Benchmark for Na2ZrO3 (C2/c)

Density: calculated: r2SCAN 3.438 g/cm³ | expt.: 4 g/cm³
Formation energy: calculated: r2SCAN+D3(BJ) -2.756 eV/atom; PBEsol -2.537 eV/atom; r2SCAN -2.724 eV/atom; SevenNet-l3i5 (machine-learned potential) -2.488 eV/atom | expt.: -1686 kJ/mol, or -2.913 eV/atom (formation enthalpy, powder, 298.15 K, hydrofluoric-acid solution calorimetry)